Formula	Symmetry	System	Functional	Remark	Result	experiment
Mg3Al2N4	C2/c	-	DFT-LDA	-	calculated min. direct gap 2.779 eV	-
cubic SnCuNi2	No. 216	at 4 gigapascals	GGA-PBEsol	-	average DOS within approximately ±0.2 eV of the Fermi level 0.546 states/eV per atom; mean Fermi velocity ⟨vF⟩ 6.208 10⁵ m/s	-
CsMn2P2	I4/mmm	+1.6% biaxial strain in the (001) plane	PW91	-	atomic volume 22.0 Å^3/atom	unstrained CsMn2P2 (I4/mmm): volume 23.87 Å³/atom (diffraction)
monoclinic SiSn	No. 9	-	GGA-PBEsol	-	atomic volume 26.4 Å^3/atom	-
orthorhombic Ga7N2P3As2	No. 44	-	GFN1-xTB (tight binding)	-	frequency of the lowest Γ-point optical mode (negative values denote imaginary frequencies) 45.44 cm^-1	-
rhombohedral Zn2KBO3Cl2	No. 155	biaxial ε∥ = +0.8%, (0001) plane	PET-OMat-S (machine-learned potential)	-	atomic volume 21.7 Å^3/atom	-
rhombohedral MoWTaN3	No. 146	biaxial ε∥ = +1.5%, (0001) plane	GGA-PBE	-	lattice parameter a 5.105 Å; c 8.537 Å; mass density 13.00 g/cc; mean nearest-neighbour distance 2.208 Å; minimum distance from N to its nearest neighbors 2.203 Å; largest N–ligand distance in the first coordination shell 2.228 Å	-
PtAu	Pm	-	DFT-LDA	-	average DOS within approximately ±0.2 eV of the Fermi level 0.823 states/eV per atom	-
monoclinic Mg3Al3InSc2O12	No. 8	ε_biax = +1.5% in the (001) plane, all other strains zero	r²SCAN	doubtful	harmonic mean of the directional hole effective masses 2.435 mₑ	-
NiSi	Cmmm	-	GGA-PBEsol	-	formation energy -0.39 eV/atom	NiSi (Pnma): formation enthalpy -20.6 kcal/mol (298 K)
orthorhombic CoFe3B2	No. 42	-	GGA-PBE	-	average DOS within approximately ±0.2 eV of the Fermi level 0.717 states/eV per atom; spin polarisation of the electronic states near the Fermi level -20.80 %; maximum local spin moment 2.026 μB	-
trigonal ScGe2SbSe5	No. 156	-	rev-vdW-DF2	doubtful	electron band mass 0.58 mₑ	-